Calculated properties

Ni2SbAs (space group Pmmn) was studied in r²SCAN, where its B$_{0}$ equals 134 GPa.

YAlSeS$_{2}$ (space group Pnma) was studied in r2SCAN+rVV10, where its volume equals 20.2 Å^3/atom.

potassium dititanate (space group C2/m) was studied in r²SCAN, where its magnetic moment equals 0.00 Bohr magnetons per atom.

Within HSE, MgSb$_{2}$Se$_{2}$S$_{2}$ (space group Pnma) is found to have a calculated energy gap of 1.74 eV.

ScTi$_{3}$ (space group P6$_{3}$/mmc) was studied in r²SCAN (remark: the magnetic order is undecided), where its magnetic moment equals 0.01 Bohr magnetons per atom.

Within r2SCAN+rVV10, MgSi$_{2}$P$_{2}$Cl$_{2}$ (space group R$\bar{3}$m) is found to have an enthalpy of formation of -1.05 eV per atom.

Within r²SCAN, Sc$_{2}$SbS (space group Pnma) is found to have an enthalpy of formation of -1.63 eV per atom.

Within r2SCAN, from the optical spectrum, Mg$_{5}$Ga$_{3}$ (space group I4/mcm) is found to have a Drude plasma frequency of 5.52 eV.

Within TASK, AlGeF$_{5}$ (space group P2$_{1}$2$_{1}$2$_{1}$) is found to have a TASK-calculated energy separation between the lowest direct gap and the fundamental gap of 0.00 eV.

fluorite-type barium bromide (space group Fm$\bar{3}$m) was studied in r²SCAN, where its magnetic moment equals 0.00 Bohr magnetons per atom.

Within r²SCAN, HoNb$_{3}$O$_{6}$ (space group P6$_{3}$22) is found to have a volume of 12.7 Å^3/atom.

Experiment gives Cu3Nb2O8 (P-1) a static permittivity of 15.1 (polycrystal, 95% dense, Hakki-Coleman microwave resonator). Within r2SCAN+U, with HSE06's ε∞, Cu$_{3}$Nb$_{2}$O$_{8}$ (space group P$\bar{1}$) is found to have a static dielectric constant ε$_{0}$ of 15.1.